First-principles data

When BaCaMg2O4 (P4/mmm) is calculated with MACE-MPA-0 (machine-learned potential), the lowest zone-center optical phonon frequency (negative if imaginary) is -170.9 1/cm.
When rhombohedral GeSe (R3m) is calculated with optB88-vdW, the lowest zone-center optical phonon frequency (negative if imaginary) is 77.16 1/cm.
We ran CHGNet 0.3.0 (machine-learned potential) on hexagonal close-packed Zr and found that its lowest zone-center optical phonon frequency (negative if imaginary) is 41.40 1/cm.
We ran PET-OMAD-S (machine-learned potential) on wurtzite CuCl and found that its lowest zone-center optical phonon frequency (negative if imaginary) is 29.62 1/cm.
We ran SevenNet-0 (machine-learned potential) on YPbPS (P4/mmm, No. 123) (+1.2% (001) biaxial strain) and found that its lowest zone-center optical phonon frequency (negative if imaginary) is 35.07 1/cm.
When tetragonal ZrO2 (uniaxial strain ε = +2% along [001]) is calculated with PBEsol, the lowest zone-center optical phonon frequency (negative if imaginary) is 97.71 1/cm.
When HgZn3S2Te2 (P3m1, No. 156) is calculated with Stillinger-Weber (force field), the lowest zone-center optical phonon frequency (negative if imaginary) is 37.91 1/cm.
When Sn2SSe (R-3m) (-2% biaxial strain in the (10-10) plane) is calculated with PBE, the lowest zone-center optical phonon frequency (negative if imaginary) is -49.21 1/cm.
We ran PET-OMAD-S (machine-learned potential) on Ga2AlSbAs2 (P3m1, No. 156) and found that its lowest zone-center optical phonon frequency (negative if imaginary) is 47.65 1/cm.
We ran PBEsol on cubic perovskite CsMgF3 (+1.6% (001) biaxial strain) and found that its lowest zone-center optical phonon frequency (negative if imaginary) is 144.9 1/cm, its orientationally averaged electronic relative permittivity ε_r,∞ is 2.476, its static refractive index n(0) averaged over directions is 1.574 and its birefringence (n_e − n_o) is 0.000.
When Ga2In3AlN6 (Amm2) is calculated with PET-MAD-S 1.6 (machine-learned potential), the lowest zone-center optical phonon frequency (negative if imaginary) is -215.0 1/cm.
When auricupride (AuCu3) (uniaxial strain ε = +1% along [001]) is calculated with CHGNet 0.3.0 (machine-learned potential), the lowest zone-center optical phonon frequency (negative if imaginary) is 84.53 1/cm.
We ran PBEsol on Ba2CaTi3O9 (Cmmm, No. 65) and found that its lowest zone-center optical phonon frequency (negative if imaginary) is -155.5 1/cm.
When CoAl (P-6m2) is calculated with PBEsol, the lowest zone-center optical phonon frequency (negative if imaginary) is 236.8 1/cm.
When cubic PbTiO3 (Pm-3m, No. 221) (optimized from Pm-3m input geometry) is calculated with PBEsol, the lowest zone-center optical phonon frequency (negative if imaginary) is -147.9 1/cm, the orientationally averaged electronic relative permittivity ε_r,∞ is 8.637, the static refractive index n(0) averaged over directions is 2.939 and the birefringence (n_e − n_o) is 0.000. In experiments on PbTiO3 (P4mm), the electronic permittivity is 7 (300 K) and the refractive index is 2.668 (ceramic, at 633 nm, 300 K, ellipsometry).
We ran PET-OMAD-S (machine-learned potential) on CaGaSnH (P3m1, No. 156) and found that its lowest zone-center optical phonon frequency (negative if imaginary) is 133.9 1/cm.